Computed values

Ge7 O32 W1 Zr8 (I-4); HSE06 hybrid DFT; volume: 10.5 Å³/atom
pyrite-type iridium oxide; r2SCAN meta-GGA; volume: 9.7 Å³/atom; vs experiment: IrO2 (P42/mnm): volume 10.68 Å³/atom (diffraction)
CaBe15Si16As32 (I-4); r2SCANh; volume: 19.3 Å³/atom
NaTl-type LiZn (Fd-3m); r2SCAN meta-GGA; volume: 14.2 Å³/atom; vs experiment: volume 15.14 Å³/atom (diffraction)